{"compound": "HfGe3Si2N8", "space_group": "C2/m", "system": "carbon at the nitrogen position (next to 1 Ge, 1 Hf and 2 Si), on 1 of 16 sublattice sites", "method": "MACE-MPA-0 (machine-learned potential)", "ΔE_sub [eV]": 2.57}
{"compound": "(111) Ni6Sc2B surface", "space_group": "Fm-3m", "system": "17.3 Å thick film", "method": "PET-OMat-S (machine-learned potential)", "surface energy γ [J m-2]": 1.66}
{"compound": "(010) TaSr2RbO5 surface", "space_group": "Immm", "system": "9.4 Å thick film", "method": "DFT-HSE06", "avg. NN distance rNN [angstrom]": 2.177, "separation of the film's two opposite outermost atomic planes [angstrom]": 8.602, "shortest interatomic distance [angstrom]": 1.906}
{"compound": "tetragonal perovskite TiPbO3", "system": "chromium at the titanium position, on 1 of 8 sublattice sites", "method": "r²SCAN+rVV10", "ΔE_sub [eV]": 4.21}
{"compound": "monoclinic NbAlO4", "method": "DFT-HSE06", "unit-cell edge length a [angstrom]": 12.11, "lattice parameter b [angstrom]": 3.757, "c-axis lattice parameter [angstrom]": 6.456, "D_calc [g cm⁻³]": 4.364, "avg. NN distance rNN [angstrom]": 1.854, "conventional unit cell angle β [°]": 107.7, "experiment": "a = 12.156, b = 3.735, c = 6.489 Å (X-ray powder diffraction, on the paper's own axes)"}
{"compound": "(10-10) CuRh3 surface", "space_group": "R-3m", "system": "7.7 Å thick film", "method": "DFT-HSE06", "remark": "doubtful: it includes the strain energy of another functional's geometry", "surface energy γ [J m-2]": 2.33}
{"compound": "CaScSe2", "space_group": "P4/nmm", "method": "r²SCAN+rVV10", "V/N [Å³ per atom]": 22.7}
{"compound": "In2Sr8P", "space_group": "P-1", "system": "neutral native indium interstitial, pure-element reservoirs, 33-atom supercell", "method": "DFT-HSE06", "remark": "doubtful: it includes the strain energy of another functional's geometry", "defect formation enthalpy ΔHf [eV]": -0.56}
{"compound": "(11-20) Y5N surface", "space_group": "R-3m", "system": "6.9 Å thick film", "method": "DFT-HSE06", "remark": "doubtful: it includes the strain energy of another functional's geometry", "surface energy γ [J m-2]": 1.16}
{"compound": "Hf4MoGe3", "space_group": "I4/mcm", "system": "(101) surface, 4.7 Å film", "method": "DFT-HSE06", "mean density of states in a window of roughly ±0.2 eV centred on EF [states/eV per atom]": 0.473}
{"compound": "(101) Al3CoRu2 surface", "space_group": "P4/mmm", "system": "8.4 Å thick film", "method": "HISS", "remark": "doubtful: the cells may be in different spin or electronic states, so their differences needn't come from the stated change", "WF [eV]": 3.70}
{"compound": "Ru5TaTi4", "space_group": "P4/mmm", "method": "DFT-HSE06", "remark": "doubtful: it includes the strain energy of another functional's geometry", "heat of formation [eV per atom]": -0.91}
{"compound": "AlAgPtRu", "space_group": "F-43m", "system": "neutral ruthenium on the platinum site, 32 atoms per supercell", "method": "DFT-PBEsol", "mean density of states in a window of roughly ±0.4 eV centred on EF [states/eV per atom]": 0.926}
{"compound": "(110) AlY surface", "space_group": "Pm-3m", "system": "10.1 Å thick film", "method": "DFT-PBEsol", "WF [eV]": 3.33}
{"compound": "(11-20) AuK2Cs3As2 surface", "space_group": "R-3m", "system": "14.9 Å thick film", "method": "DFT-PBEsol", "VBM depth below vacuum [eV]": 2.26}
{"compound": "(010) NiPt3Co4 surface", "space_group": "Immm", "system": "5.6 Å thick film", "method": "DFT-HSE06", "remark": "doubtful: it includes the strain energy of another functional's geometry", "surface energy γ [J m-2]": 1.69}
{"compound": "KAgCO3", "space_group": "Pcca", "system": "neutral O interstitial, 24-atom cell, from the pure elements", "method": "rSCAN", "remark": "doubtful: it includes the strain energy of another functional's geometry", "defect formation enthalpy ΔHf [eV]": 1.74}
{"compound": "InAl5Co8Mn2", "space_group": "P2/m", "method": "SevenNet-0 (machine-learned potential)", "bulk modulus B [GPa]": 164}
{"compound": "HfTi2Ag2S6", "space_group": "P-31m", "system": "neutral vacant sulfur site, pure-element reservoirs, 33-atom supercell", "method": "SCAN+rVV10", "remark": "doubtful: it includes the strain energy of another functional's geometry", "defect formation enthalpy ΔHf [eV]": 2.83}
{"compound": "Y5InSe4", "space_group": "I4/m", "system": "neutral Y interstitial, 30-atom cell", "method": "DFT-PBEsol", "mean density of states in a window of roughly ±0.4 eV centred on EF [states/eV per atom]": 0.432}
{"compound": "Pd3Se", "space_group": "Cmcm", "system": "N substituting for Se, 1 in 8", "method": "DFT-r2SCAN", "mean density of states in a window of roughly ±0.4 eV centred on EF [states/eV per atom]": 0.578}
{"compound": "rock-salt ScS", "space_group": "Fm-3m", "system": "Zn substituting for Sc, 1 in 16", "method": "DFT-PBEsol", "mean density of states in a window of roughly ±0.4 eV centred on EF [states/eV per atom]": 0.489}
{"compound": "SrZnO2", "space_group": "P3121", "system": "N substituting for O, 1 in 18", "method": "DFT-PBEsol", "calculated max. energy gap near EF [eV]": 1.579, "calculated energy gap between occupied and unoccupied states [eV]": 0.259, "experiment": "SrZnO2 (Pnma): band gap = 3.95 eV (nanostructure, optical absorption edge)"}
{"compound": "(010) Zn2MgSrF8 surface", "space_group": "Cmmm", "system": "7.0 Å thick film", "method": "HSEsol", "calculated E_gap [eV]": 6.90}